{"compound": "trigonal Al2 In1 Sb3", "space_group": "P3m1", "method": "HSE06@PBE", "calculated smallest direct gap [eV]": 1.269}
{"compound": "(10-10)-oriented trigonal Mg2 S3 Sn1 surface", "space_group": "P-3m1", "system": "6.6 Å film", "method": "r2SCAN+D3(BJ)", "calculated smallest direct gap [eV]": 2.659}
{"compound": "(11-20)-oriented rhombohedral As1 Cd2 I1 surface", "space_group": "R3m", "system": "6.7 Å film", "method": "DFT-PBE", "calculated smallest direct gap [eV]": 1.473}
{"compound": "monoclinic YTaO4 (yttrium orthotantalate)", "space_group": "P2_1", "system": "(100) face, 15.3 Å film", "experiment": "bulk YTaO4 (C2/c): band gap 5.0 eV (transmittance)", "method": "DFT-PBE", "calculated smallest direct gap [eV]": 2.942}